With HSEsol, we obtain for trigonal Pr₂O₂Se (praseodymium oxyselenide) (space group P3̄m1, no. 164) a magnetic moment per atom of 0.80 μ_B/atom.

Calculations on orthorhombic SrCuInS₃ (space group Cmcm, no. 63) (-1.5% strain along the [001] axis, no transverse cell relaxation) with r2SCAN yield an energy relative to the unstrained structure of 1.555 meV atom⁻¹ and a uniaxial stress (+ tensile, − compressive) of -1.474 GPa.

Calculations on AuCu (space group Pm-3m) (+2.4% biaxial strain in the (001) plane) with r2SCAN (remark: doubtful: the k-mesh, or the interpolation on it, may be too coarse) yield an energy relative to the unstrained structure of -1.394 meV atom⁻¹.

With r2SCAN, we obtain for monoclinic HfSnO₄ (space group Pm, no. 6) (remark: doubtful: the cells may differ in a second way, such as a distortion that only some of them made, so their differences needn't come from the stated change) a mh* (harmonic average over directions) of 1.425 m_0.

With LDA, we obtain for monoclinic Li₅IrO₄ (space group C2/m, no. 12) a magnetic moment per atom of 0.19 μ_B/atom.

Calculations on B20 chromium monosilicide (+1.5% (111) biaxial strain) with PET-OMAD-S (machine-learned potential) yield an energy relative to the unstrained structure of 6.326 meV atom⁻¹ and a mean in-plane stress σ∥ (positive = tensile) of 5.643 GPa.

Calculations on Ba2FeF6 (space group I4/mmm) (spins ferromagnetic) with r2SCAN-L (remark: doubtful: it includes the strain energy of another functional's geometry) yield an enthalpy of formation of -3.41 eV per atom.

Calculations on monoclinic K₂Fe₂AlGaH₁₂ (space group C2, no. 5) (+3% (001) biaxial strain) with PET-OMAD-S+D3(BJ) (machine-learned potential) yield a V/N of 10.0 Å^3/atom.

With PBEsol, we obtain for HP-clinoenstatite magnesium metasilicate ([001], [010] shear strain component = +3.6%) an effective mass of electrons of 0.41 m_0.

With PBEsol, we obtain for orthorhombic TaCoRuAl₅ (space group Pmm2, no. 25) a bulk modulus K of 158 GPa.

With LDA, we obtain for trigonal Hg₃ZnS₂Se₂ (space group P3m1, no. 156) (+1% [11̄00] uniaxial strain) an energy relative to the unstrained structure of 0.296 meV atom⁻¹ and a uniaxial stress (+ tensile, − compressive) of 0.423 GPa.

Calculations on trigonal RuCu₅Al₄ (space group P3m1, no. 156) with HISS yield an average DOS within approximately ±0.2 eV of the Fermi level of 0.284 states/eV per atom, a spin polarization around the Fermi energy of -14.70 % and a largest local magnetic moment (spin contribution) of 1.445 μB.

With HSE06, we obtain for BaSiO3 (space group R-3m) (-0.75% biaxial strain in the (0001) plane) a theoretical smallest valence-to-conduction band gap at the same k-point of 5.878 eV, a mh* (harmonic average over directions) of 1.923 m_0, an energy relative to the unstrained structure of 1.751 meV atom⁻¹ and a mean in-plane stress σ∥ (positive = tensile) of -2.818 GPa.

Calculations on MnRh2In (space group P4/mmm) (-1% biaxial strain in the (001) plane) with r2SCAN yield a strain perpendicular to the (001) plane of 1.065 %.

Calculations on tetragonal Ba₂MgSe₂F₂ (space group P4̄m2, no. 115) with MS0 yield an enthalpy of formation of -2.73 eV per atom.

Calculations on monoclinic HfTi₂PtSe₈ (space group P2/m, no. 10) with rev-vdW-DF2 yield a V/N of 22.4 Å^3/atom.

Calculations on tetragonal Hf₃PdNi₂ (space group P4/mmm, no. 123) with HSE06 yield a C33 of 253.4 GPa, a C44 of 41.69 GPa, a Poisson's ratio νH in the Hill approximation of 0.355, a polycrystalline longitudinal elastic wave velocity vl of 4.223 km s⁻¹, a vt (polycrystal) of 2.003 km s⁻¹ and a Debye characteristic temperature from elastic data of 262.4 K.

Calculations on rhombohedral Ga₇P₅Sb₂ (space group R3m, no. 160) (lattice parameters set to In₇P₅Sb₂ values) with r2SCAN+D3(BJ) yield a theoretical E_gap of 0.00 eV.

With HSE06, we obtain for rhombohedral CdMn₃Se₂Te₂ (space group R3m, no. 160) (pressure: 1.5 GPa) (remark: not the ground state) a magnetic moment per atom of 1.88 μ_B/atom.

With Stillinger-Weber (force field), we obtain for trigonal CdZn₇S₇Se (space group P3m1, no. 156) a lowest Γ-point phonon frequency excluding acoustic modes (imaginary reported as negative) of 28.78 cm^-1.

Calculations on beta-gallium(III) selenide (space group Cc, no. 9) ([100], [010] shear strain component = +1.8%) with PBEsol yield an effective mass of electrons of 0.13 m_0.

Calculations on tetragonal Sr₄CuAuBi₂ (space group P4/mmm, no. 123) with vdW-DF3-opt2 yield a bulk modulus K of 38 GPa.

Calculations on monoclinic BaSiSb₂O₈ (space group C2/m, no. 12) with PBEsol (remark: doubtful) yield a mh* (harmonic average over directions) of 2.069 m_0.

With r2SCAN, we obtain for monoclinic Ba₂Zn₂Ge (space group C2/c, no. 15) a theoretical E_gap of 0.00 eV.

With r2SCAN, we obtain for tetragonal Ag₂AlGaSe₄ (space group I4̄, no. 82) a V/N of 24.7 Å^3/atom.

With WC, we obtain for hexagonal V₄InAlC₂ (space group P6̄m2, no. 187) (pressure: 6 GPa) an average DOS within approximately ±0.2 eV of the Fermi level of 0.597 states/eV per atom.

Calculations on rhombohedral YMn₃Al₃GaO₁₂ (space group R3̄, no. 148) (uud state) with PBEsol yield a magnetic moment per atom of 0.20 μ_B/atom.

With PBEsol, we obtain for monoclinic silver carbonate (-0.75% [100] uniaxial strain) (remark: doubtful) a mh* (harmonic average over directions) of 1.062 m_0.

With r2SCAN, we obtain for tetragonal Pt₂NiAl₃ (space group P4̄m2, no. 115) (pressure: 8 GPa) a V/N of 15.7 Å^3/atom.

With r2SCAN, we obtain for wolframite-type magnesium tungstate (space group P2/c, no. 13) (+1% (001) biaxial strain) a theoretical E_gap of 3.71 eV. Measurements on unstrained MgWO4 (wolframite, monoclinic, P2/c) find a band gap of 4.06 eV.

With r2SCAN, we obtain for SrGeH6 (space group R-3m) a mh* (harmonic average over directions) of 0.612 m_0, a GH of 24.61 GPa, a VRH-averaged elastic modulus E of 61.79 GPa, a C11 of 77.53 GPa and a C12 of 21.23 GPa.

With PET-OMat-S (machine-learned potential), we obtain for Pt5Ag3 (space group Amm2) a GH of 50.80 GPa, a VRH-averaged elastic modulus E of 138.7 GPa, a Poisson's ratio νH in the Hill approximation of 0.365, a polycrystalline longitudinal elastic wave velocity vl of 3.794 km s⁻¹, a vt (polycrystal) of 1.748 km s⁻¹ and a Debye characteristic temperature from elastic data of 231.7 K.